Simulation summary

formula & symmetry & case & measured & method & calculated VBM–CBM gap [eV] \\
\hline
Sc2BaSnO6 & R3 & - & - & HISS+SOC & 5.46 \\
molybdite (molybdenum(VI) oxide) & - & on the lattice of TeO3 & unstrained MoO3 (orthorhombic layered, Pnma): band gap 3.0 eV & HSE06 & 1.66 \\
AsSeCl & P3m1 & at 1 GPa & - & DSH & 1.77 \\
cadmium selenide & Cmc21 & - & CdSe (phase not stated): band gap 1.74 eV (direct, approximate) & LDA & 0.43 \\
Au2InBi2Sb & P-4m2 & - & - & HSE06 & 0.00 \\
ordered CuIn0.5Ga0.5 & P4/mmm & on the lattice of Ir2InGa & - & HSE06 & 0.00 \\
Ti2MoWGe4Si4 & C222 & - & - & HSE06 & 0.00 \\
barium titanium platinum oxide (Ba2TiPtO6) & Fm-3m & on the lattice of Ba2ZrPtO6 & - & HSE06 & 2.18 \\